DFT results

We ran r²SCAN+rVV10 on the reaction HfCp(NMe2)3 → Hf(C5H5)(NMe2)2* + NMe2* (HfCp(NMe2)3 = (cyclopentadienyl)tris(dimethylamido)hafnium) at a full inhibitor layer of methanethiol (bound by MeSH → CH3S* + ½ H2; 6.3 per nm²), less one molecule per cell, on clean Ru(0001) surface (1.57 nm² cell) (remark: not checked against measurements; the inhibitors move aside, over an unknown barrier) and found that its E$_{TS}$ − E(separated reactants) is 1.31 eV, its activation energy from the adsorbed state is 2.09 eV, its change in transition-state energy on inhibition, inhibited minus uninhibited, most favourable site on each surface is 3.80 eV and its ΔE$_{rxn}$ (separated reactants → adsorbed products) is 1.25 eV.
We ran PBEsol on r²SCAN geometries on ditantalum nitride (P$\bar{3}$1m) and found that its ΔE$_f$ is -1.1 eV per atom. Experiment gives it a formation enthalpy of -270.7 kJ/mol (298.15 K, combustion bomb calorimetry).
When a Zn atom (bonded to 4 O; to 5 O without the defect; 3.88 Å from the defect) at an O vacancy (charge +2; the missing O was bonded to 2 In, 1 Ga and 1 Zn; nearest metals In at 2.1 Å, In at 2.3 Å, Ga at 2.4 Å, Zn at 2.9 Å and Ga at 3.3 Å) in amorphous In-Ga-Zn oxide (In:Ga:Zn = 3:1:2) is calculated with HSE06 on r²SCAN geometries (remark: such values missed their lab check; a learned potential made the glass; includes a lasting rearrangement of the glass), the zinc-67 quadrupolar coupling C_Q is -19.1 MHz.
We ran DFT (LDA) on ZrO$_2$ (tetragonal, P42/nmc) with [Al] = 12.5% of cation sites, compensating [V_O] = 3.12% of O sites and the dopants filling consecutive cation planes normal to the FE-phase b axis one by one (stress-free, Zr28Al4O62 cell) (remark: the same calculation in r2SCAN+rVV10 missed its lab check) and found that its average clamped static dielectric constant is 31.4, its smallest principal component of the clamped static dielectric tensor is 23.5, its intermediate principal component of the static permittivity tensor (clamped) is 35.1 and its maximum principal static dielectric constant, strain-clamped is 35.7.